LiPd72Si23 (space group P1) by r2SCAN meta-GGA => computed band gap 0.0 eV
boron subphosphide (space group R-3m) by HSE06 hybrid DFT => computed band gap 3.2 eV [measured: band gap 3.35 eV]
Al2SnI8 (space group C2/m) by r²SCAN+rVV10 => computed band gap 2.9 eV
WTeO6 (space group P2_1/c) by DD-RSH-CAM with spin-orbit coupling => computed band gap 4.2 eV
Zn3BeSe4 (space group I-42m) by HSE06 hybrid DFT => computed band gap 3.0 eV
MgSnAsP (space group Cc) by HSE06 hybrid DFT => computed band gap 1.6 eV
InIrO4 (space group P2/c) by r²SCAN+rVV10 => computed band gap 0.0 eV
Ta3Ge2 (space group P4/mbm) by DFT (PBEsol) => computed band gap 0.0 eV
BiGa2S4 (space group P4/nnc) by HSE06 hybrid DFT => computed band gap 3.3 eV
Pd7MoSe16 (space group R-3) by HSE06 hybrid DFT => computed band gap 0.0 eV
AgMg2InTe4 (space group I-42m) by G0W0 with spin-orbit coupling => computed band gap 2.1 eV
LaAgOSe (space group P4/nmm) by HSE06 hybrid DFT => computed band gap 2.2 eV
praseodymium oxytelluride (space group I4/mmm) by DD-r²SCANH (remark: 4f levels left out) => computed band gap 2.9 eV [measured: band gap 2.6 eV (powder, diffuse reflectance)]
Na3AlP2 (space group Ibam) by HSE06 hybrid DFT => computed band gap 2.2 eV
In7Ga24AsO48 (space group Cm), start: r²SCAN by GW (G0W0@r²SCAN) => computed band gap 2.6 eV
Mg16S15Cl (space group I-43m) by r²SCANh => computed band gap 0.0 eV
Mg4Ga2N (space group I4_1/amd) by HSE06 hybrid DFT => computed band gap 0.0 eV
Pb24O23Te (space group Amm2) by HSE06+D3 => computed band gap 1.9 eV
Zr4AlC3 (space group P63/mmc) by r2SCAN meta-GGA => computed band gap 0.0 eV
LaCu2Ga2 (space group P4/nmm) by r²SCAN+rVV10 => computed band gap 0.0 eV
Fe48CuSn15 (space group Fmm2) by r2SCAN meta-GGA => computed band gap 0.0 eV
wurtzite silicon carbide by DD-r²SCANH => computed band gap 3.5 eV [measured: band gap 3.3 eV (2H)]
monoclinic hafnium oxide by DD-RSH-CAM with spin-orbit coupling => computed band gap 6.8 eV [measured: band gap 5.7 eV (monoclinic)]
Rb2SrNb2O7 (space group I4/mmm) by HSE06 hybrid DFT => computed band gap 2.9 eV